DFT results

Q: What does r2SCAN with independent particles and HSE06's gap, at long wavelengths give for BN (space group F-43m) (on the r2SCAN structure)?
A: The n is 2.05 and the birefringence δ is 0.000.
As measured, BN (F-43m) has a refractive index of 2.117 (zincblende, nominally at 540-590 nm). As measured, BN (hexagonal layered (hBN), P63/mmc) has a size of the birefringence of 0.9 (single crystal, at 250 nm, optically negative, imaging spectroscopic ellipsometry).